First-principles data

According to HSE, CsCuMnSe2 (Cmme) has a calculated smallest direct gap of 2.85 eV.
At the r2SCAN+rVV10 level, Ag3GdBr6 (C2) shows a calculated smallest direct gap of 2.16 eV.
According to HSE, Ag2NaCs3P2 (Pm) has a calculated smallest direct gap of 1.56 eV and a calculated E_gap with SO coupling of 1.49 eV.
According to HSE, GdFe3B4O12 (P3121) has a calculated smallest direct gap of 3.76 eV.
According to HSE, C13H9ClN2O2S (P-1) has a calculated smallest direct gap of 3.42 eV and a calculated E_gap with SO coupling of 3.27 eV.
According to HSE, NiNa2Cl2F2 (C2/m) has a calculated smallest direct gap of 5.12 eV.
According to r2SCAN+rVV10, AgLaSrTeSe2 (Cmcm) has a calculated smallest direct gap of 1.67 eV and a calculated E_gap with SO coupling of 1.53 eV.
At the HSE level, PdCo2K2Se4 (Fmmm) shows a calculated smallest direct gap of 1.77 eV.
According to HSE, Sb2OS2 (C2/m) has a calculated smallest direct gap of 1.92 eV, a calculated E_gap with SO coupling of 1.83 eV and a calculated direct gap E_g,dir with spin-orbit coupling included of 1.87 eV.
According to r²SCAN, Cs3YAc2O6 (C2/m) has a calculated smallest direct gap of 2.92 eV and a calculated E_gap with SO coupling of 2.71 eV.
At the GW (G₀W₀@r2SCAN) level, NaIO2F2 (Cmcm) shows a calculated smallest direct gap of 7.72 eV, a Z_VBM of 0.78, a renormalisation factor Z at the conduction-band minimum of 0.83, a calculated E_gap with SO coupling of 7.55 eV and a calculated direct gap E_g,dir with spin-orbit coupling included of 7.63 eV.
At the HSE level, C8H16CuF6N4O4V (P2/c) shows a calculated smallest direct gap of 3.31 eV.
According to HSE, K2RbCsOI2 (I4mm) has a calculated smallest direct gap of 2.57 eV, a calculated E_gap with SO coupling of 2.56 eV and a calculated direct gap E_g,dir with spin-orbit coupling included of 2.56 eV.
According to HSE, TaCoO4 (P2/c) has a calculated smallest direct gap of 3.32 eV and a calculated E_gap with SO coupling of 3.21 eV.
At the HSE level, NiZnF4 (P-1) shows a calculated smallest direct gap of 5.45 eV.
In the lab, Mn2BaSb2 (I4/mmm) shows a band gap of 0.41 eV (tetragonal ThCr2Si2-type, four-probe electrical resistivity). According to GW (G₀W₀@r2SCAN), Mn2BaSb2 (I4/mmm) has a calculated smallest direct gap of 0.75 eV, a calculated E_gap with SO coupling of 0.47 eV, a Z_VBM of 0.70 and a renormalisation factor Z at the conduction-band minimum of 0.75.
According to HSE, RuSiON5H12F7 (Pc) has a calculated smallest direct gap of 4.66 eV and a calculated E_gap with SO coupling of 4.62 eV.
At the HSE level, PdZnAg2F6 (P21/c) shows a calculated smallest direct gap of 3.32 eV and a calculated E_gap with SO coupling of 3.24 eV.
At the HSE level, CsTlCuCl6 (C2) shows a calculated smallest direct gap of 3.31 eV and a calculated E_gap with SO coupling of 2.94 eV.
According to HSE, TcPbI6 (C2/m) has a calculated smallest direct gap of 1.62 eV.
At the HSE level, NpNa2KO4 (Fmmm) shows a calculated smallest direct gap of 3.32 eV.
At the r²SCAN level, K2Ga4O7 (P-31m) shows a calculated smallest direct gap of 3.86 eV.
At the HSE level, C16H15IN2 (P-1) shows a calculated smallest direct gap of 2.47 eV, a calculated E_gap with SO coupling of 2.41 eV and a calculated direct gap E_g,dir with spin-orbit coupling included of 2.46 eV.
At the HSE level, MoPdRb2S4 (Fddd) shows a calculated smallest direct gap of 1.58 eV and a calculated E_gap with SO coupling of 1.31 eV.
At the HSE level, Co2SrRaO6 (Amm2) shows a calculated smallest direct gap of 2.69 eV and a calculated E_gap with SO coupling of 2.57 eV.
According to HSE, SrCo3O6 (C2/m) has a calculated smallest direct gap of 2.80 eV.
At the r²SCAN level, Au2CaF8 (P4/mcc) shows a calculated smallest direct gap of 2.64 eV and a calculated E_gap with SO coupling of 2.55 eV.
According to HSE, RaBePO4F (Cc) has a calculated smallest direct gap of 7.88 eV, a calculated E_gap with SO coupling of 7.59 eV and a calculated direct gap E_g,dir with spin-orbit coupling included of 7.84 eV.
At the GW (G₀W₀@HSE06) level, MoZnN2 (P63mc) shows a calculated smallest direct gap of 2.06 eV, a Z_VBM of 0.78 and a renormalisation factor Z at the conduction-band minimum of 0.80.
According to HSE, TaAlMg2N4 (Pmn21) has a calculated smallest direct gap of 4.85 eV, a calculated E_gap with SO coupling of 4.59 eV and a calculated direct gap E_g,dir with spin-orbit coupling included of 4.77 eV.
According to HSE, AuSO4 (C2/c) has a calculated smallest direct gap of 2.47 eV and a calculated E_gap with SO coupling of 2.36 eV.
According to HSE, BaLaCuTe3 (Pnma) has a calculated smallest direct gap of 1.37 eV, a calculated E_gap with SO coupling of 1.12 eV and a calculated direct gap E_g,dir with spin-orbit coupling included of 1.12 eV.